Calculated properties

According to HSE, La3Rh2In3 (P-62m) (remark: doubtful: it includes the strain energy of another functional's geometry) has a formation energy of -0.77 eV per atom.
According to HSE, rhombohedral LaAuS2 (R-3m, no. 166) (remark: doubtful: it includes the strain energy of another functional's geometry) has a formation energy of -1.52 eV per atom.
At the HSE06+D3(BJ) level, ZrSn3S7Se (P3m1) shows a formation energy of -0.91 eV per atom.
According to MACE-MPA-0 (machine-learned potential), orthorhombic PbTiO3 (Imma, no. 74) has a formation energy of -2.35 eV per atom. Measurements on PbTiO3 (P4mm) find a formation enthalpy of -1194 kJ/mol (298 K, Kubaschewski's thermochemical tables).
At the r²SCAN level, rhombohedral Ga7P6As (R3m, no. 160) shows a formation energy of -0.51 eV per atom.
According to vdW-DF-cx, tetragonal ordered Ba0.25Sr0.75Te (P4/mmm, no. 123) (remark: doubtful: it includes the strain energy of another functional's geometry) has a formation energy of -1.78 eV per atom.
According to r²SCAN, orthorhombic KLi2Bi (Pmmn, no. 59) has a formation energy of -0.61 eV per atom.
At the HSE level, tetragonal AgCuHgSnSe4 (I-4, no. 82) (remark: doubtful: it includes the strain energy of another functional's geometry) shows a formation energy of -0.36 eV per atom.
At the r²SCAN level, Al2SeS (P2/m) shows a formation energy of -0.87 eV per atom.
At the GGA-PBEsol level, monoclinic SbTe2 (C2/m, no. 12) (remark: doubtful: it includes the strain energy of another functional's geometry) shows a formation energy of -0.04 eV per atom.
At the AM05 level, rhombohedral LaAgGa2 (R-3m, no. 166) shows a formation energy of -0.49 eV per atom.
According to GGA-PBEsol, tetragonal HfTiMnCo (P4mm, no. 99) has a formation energy of -0.35 eV per atom.
At the r²SCAN level, tetragonal TaAgGe2 (P4/nmm, no. 129) shows a formation energy of 0.00 eV per atom.
According to r2SCAN+D3(BJ), orthorhombic SrCaBeP2 (Cmc21, no. 36) (remark: doubtful: it includes the strain energy of another functional's geometry) has a formation energy of -1.11 eV per atom.
According to RPA@r2SCAN, tetragonal Nb2Pb (I4/mmm, no. 139) has a formation energy of 0.04 eV per atom.
According to r2SCAN+SOC, LaAu2GeSi (I4mm) has a formation energy of -0.69 eV per atom.